Simulation summary

compound; space group; case; functional; remark; highest optical phonon frequency at Γ [cm-1]; experiment
cubic K₂SiF₆; -; ε_[111] = +1.5%, uniaxial; PBEsol; without LO-TO splitting; 717; unstrained K2SiF6 (cubic, Fm-3m): highest zone-centre phonon 722 cm⁻¹ (powder, infrared and INS)
ordered MoAs₀.₅P₀.₅; P6̄m2; -; MACE-MPA-0 (machine-learned potential); without LO-TO splitting; 275; -
SiGe; R3m; +0.8% biaxial strain in the (0001) plane; Tersoff (force field); without LO-TO splitting; 483; Si0.5Ge0.5 (diamond-type random alloy, Fd-3m): highest zone-centre phonon 490 cm⁻¹ (film, 300 K, Raman scattering)
MgW; Cmmm; under biaxial strain of -2% in the (010) plane; PBEsol; without LO-TO splitting; 322; -
ordered GaP₀.₂₅As₀.₇₅; R3m; -; GFN1-xTB (tight binding); without LO-TO splitting; 316; -
ordered W₀.₅Mo₀.₅; Cmmm; ε_[001] = -0.8%, uniaxial; PBE; without LO-TO splitting; 247; -
NaBaTiBiO₆; F4̄3m; -; PBE; without LO-TO splitting; 727; -
GeSb2S2Te2; Imm2; -; PET-OMat-S (machine-learned potential); without LO-TO splitting; 298; -
GeSSe; P3m1; -; SevenNet-l3i5+D3(BJ) (machine-learned potential); without LO-TO splitting; 323; -
MgSnO₂; P4mm; at 2 gigapascals; PET-OMat-S+D3(BJ) (machine-learned potential); without LO-TO splitting; 615; -
hexagonal Na₃Sb; P6₃/mmc; ε_[11̄00] = +2%, uniaxial; PBEsol; without LO-TO splitting; 203; -
Ca₄BiAs; I4mm; -; PBE+D3; without LO-TO splitting; 232; -
BiSbTe₃; -; two-dimensional crystal, ε_biax = +6% in plane; PET-OMAD-S (machine-learned potential); without LO-TO splitting; 145; -
SnGe; F-43m; -; PBE; without LO-TO splitting; 218; -
CsCl-type CoSi; -; -; PBEsol; without LO-TO splitting; 283; CoSi (B20 cubic, P213): highest zone-centre phonon 423.4 cm⁻¹ (single crystal, 40 K, inelastic neutron scattering)
SnSi7; Amm2; -; PBEsol; without LO-TO splitting; 487; -